* La2Co [C2/m], (40-3) surface, no spin: DFT (r2SCAN) γ_surf 0.65 J/m²
* Nb4FeP [P4/mcc], (100) surface: DFT (r2SCAN) γ_surf 2.15 J/m²
* TiTa4S10 [R3m, no. 160]: DFT (r2SCAN) incompressibility 40 GPa
* Zr3Ti2Si3 [P63/mcm, no. 193], (10-10) face: DFT (PBEsol) γ_surf 2.33 J/m²
* monoclinic perovskite bismuth scandate: DFT (r2SCAN) V/N 13.8 A^3/atom [experimental value: BiScO3 (C2): volume 13.73 Å³/atom (diffraction)]
* MnCoSi2 [P21]: DFT (r2SCAN) mass density 6.36 g/cm3, decomposition energy ΔE_d (compound minus competing phases) 53 meV/atom, atomization energy per atom 4.67 eV atom⁻¹, density of states at the Fermi level 0.30 per eV per atom
* rhombohedral BiAlO3: hybrid DFT (HSE06) calculated energy band gap 4.07 eV
* Th2CI3 [Pbcn, no. 60]: r²SCAN+D4 calculated direct gap E_g^dir 0.83 eV